r2SCAN+rVV10 gives MgScRh [P-62m] a DOS near E_F (about ±0.2 eV) of 0.580 states/eV per atom. BEEF-vdW predicts that BaCu3O4 [Cmmm] (+1.5% uniaxial strain along [001]) has a DOS near E_F (about ±0.2 eV) of 0.280 states/eV per atom, a spin polarization near the Fermi level of 11.59 %, a max. atomic spin moment m_s of 0.327 μB, an elastic strain energy of 0.472 meV per atom and a σ (uniaxial, tension positive) of 0.855 GPa. LDA (VWN) predicts that hexagonal Ni₆SnSb [P-6m2] has a DOS near E_F (about ±0.2 eV) of 0.655 states/eV per atom. LAK predicts that tetragonal NbIr₂Ga [I4/mmm] has a DOS near E_F (about ±0.2 eV) of 0.205 states/eV per atom and a mean Fermi velocity ⟨v_F⟩ of 4.748 10⁵ m/s. DFT-PBEsol gives Sc2TiB6 [P6/mmm] a DOS near E_F (about ±0.2 eV) of 0.268 states/eV per atom, a Voigt–Reuss–Hill shear modulus of 227.3 GPa, a Young's modulus (Voigt–Reuss–Hill average) of 506.9 GPa, an elastic constant C11 of 569.4 GPa, an elastic constant C12 of 50.49 GPa and an elastic constant C13 of 85.65 GPa. DFT-HSE06 predicts that rhombohedral TiMo₄ [R-3m] (at the lattice parameters of CrMo₄) has a DOS near E_F (about ±0.2 eV) of 0.385 states/eV per atom. DFT-HSE06 gives tetragonal PdInSn [P4₂/mmc] a DOS near E_F (about ±0.2 eV) of 0.282 states/eV per atom. DFT-PBEsol predicts that rhombohedral CsRbK₂CuAs₂ [R3m] has a DOS near E_F (about ±0.2 eV) of 0.664 states/eV per atom, a spin polarization near the Fermi level of -29.32 % and a max. atomic spin moment m_s of 0.145 μB. DFT-PBEsol gives Yb2BiTe [R-3m] (remark: doubtful) a DOS near E_F (about ±0.2 eV) of 4.279 states/eV per atom and a mean Fermi velocity ⟨v_F⟩ of 0.621 10⁵ m/s. GAM predicts that rhombohedral PtNi [R-3m] has a DOS near E_F (about ±0.2 eV) of 1.629 states/eV per atom, a mean Fermi velocity ⟨v_F⟩ of 2.971 10⁵ m/s, a spin polarization near the Fermi level of -76.93 % and a max. atomic spin moment m_s of 0.859 μB. Measurements on Ni0.5Pt0.5 (alloy, Fm-3m) find an ordered moment of 0.28 μB (for Ni, magnetic diffuse neutron scattering). DFT (LDA) predicts that B2 CoGa ((111) in-plane biaxial strain of +3%, no out-of-plane cell relaxation) has a DOS near E_F (about ±0.2 eV) of 0.745 states/eV per atom, a mean Fermi velocity ⟨v_F⟩ of 2.631 10⁵ m/s, an elastic strain energy of 29.39 meV per atom and a mean in-plane normal stress in the tension-positive convention of 13.26 GPa. DFT-PBEsol predicts that tetragonal BaPdZnAs₂ [I-4m2] has a DOS near E_F (about ±0.2 eV) of 0.482 states/eV per atom, a directionally averaged bare plasma frequency of 3.917 eV, a Drude plasma frequency for light polarized in the basal plane of 4.234 eV, a Drude plasma energy ħω_p along the c axis of 3.191 eV, an orientation-averaged ρλ product of 16.87 10⁻¹⁶ Ω m² and a bulk resistivity × MFP, basal plane of 14.74 10⁻¹⁶ Ω m².